BiCa4NSb (I4mm, No. 107) / r2SCAN+rVV10 / average volume per atom: 26.2 A^3/atom
CsCl-type CdGd / r²SCAN / average volume per atom: 26.5 A^3/atom
Hf3Cu8 intermetallic (Pnma, No. 62) / r²SCAN / average volume per atom: 14.0 A^3/atom; vs observed: volume = 14.31 Å³/atom (diffraction)
Sc2Cu6Al intermetallic (P-3m1, No. 164) / r²SCAN / average volume per atom: 14.4 A^3/atom
MoPt8 (I4/mmm) / r²SCAN / average volume per atom: 15.2 A^3/atom
Mg3Ni (P42/mnm) / r²SCAN / average volume per atom: 19.6 A^3/atom
cerium silver iodide (CeAg3I8) (R-3m, No. 166) / r2SCAN+rVV10 / average volume per atom: 35.5 A^3/atom
scandium zirconium iron antimonide (Sc3Zr3FeSb2) (P-62m, No. 189) / r²SCAN / average volume per atom: 22.2 A^3/atom
barium indium aluminum germanide (Ba2InAl4Ge3) (P-4m2, No. 115) / r²SCAN / average volume per atom: 24.0 A^3/atom
ZrFe5Si3 (P4/mmm) / r²SCAN / average volume per atom: 13.0 A^3/atom
CsMo2O11P2 (P2_1/c, No. 14) / r2SCAN+U / average volume per atom: 15.7 A^3/atom; vs observed: volume = 15.27 Å³/atom (diffraction)
TaMoFe4 intermetallic (P-3m1, No. 164) / r²SCAN / average volume per atom: 13.2 A^3/atom
ClGaI2 (P-1, No. 2) / r2SCAN+rVV10 / average volume per atom: 37.1 A^3/atom
iron vanadium oxide (FeVO4) (C2/m, No. 12) / r2SCAN+U / average volume per atom: 11.7 A^3/atom; vs observed: FeVO4 (Cmcm): volume = 11.86 Å³/atom (diffraction)
lanthanum platinum nitride (La5Pt2N2) (Ima2, No. 46) / r2SCAN+rVV10 / average volume per atom: 25.3 A^3/atom
GeIrTe (P2_1, No. 4) / r²SCAN / average volume per atom: 20.3 A^3/atom
yttrium iridium germanide (Y2Ir3Ge5) (Ibam, No. 72) / r²SCAN / average volume per atom: 17.9 A^3/atom
Ca6Pd2Ag intermetallic (Immm, No. 71) / r²SCAN / average volume per atom: 29.2 A^3/atom
Ca3PdAu2Sn3 (P-62m) / r²SCAN / average volume per atom: 23.2 A^3/atom
H2InNpO6 (P-1, No. 2) / r²SCAN / average volume per atom: 11.7 A^3/atom
MnPd3Cu4 (Immm) / r²SCAN / average volume per atom: 13.2 A^3/atom
Na4Bi3InTe8 (R-3m) / r2SCAN+rVV10 / average volume per atom: 31.6 A^3/atom
Y6MgIn intermetallic (P4/mmm, No. 123) / r²SCAN / average volume per atom: 29.9 A^3/atom
MgIrGa intermetallic (I4mm, No. 107) / r²SCAN / average volume per atom: 15.1 A^3/atom
Ho3ReB7 (Cmcm) / r²SCAN / average volume per atom: 11.7 A^3/atom
platinum zirconium oxide (Pt2ZrO6) (P-31m, No. 162) / r²SCAN / average volume per atom: 11.5 A^3/atom
Fr2Pt3Te4 (Fmmm) / r2SCAN+rVV10 / average volume per atom: 33.9 A^3/atom
Ta6WRh intermetallic (I4/mmm, No. 139) / r²SCAN / average volume per atom: 17.1 A^3/atom
MgAgAuGa intermetallic (F-43m, No. 216) / r²SCAN / average volume per atom: 16.9 A^3/atom
La3Ir4Ga7 (C2/m) / r²SCAN / average volume per atom: 19.4 A^3/atom
scandium tin nitride (Sc7Sn3N2) (Cmmm, No. 65) / r²SCAN / average volume per atom: 18.6 A^3/atom
C16H40Br6Mg4O5 (I-4, No. 82) / r2SCAN+rVV10 / average volume per atom: 11.0 A^3/atom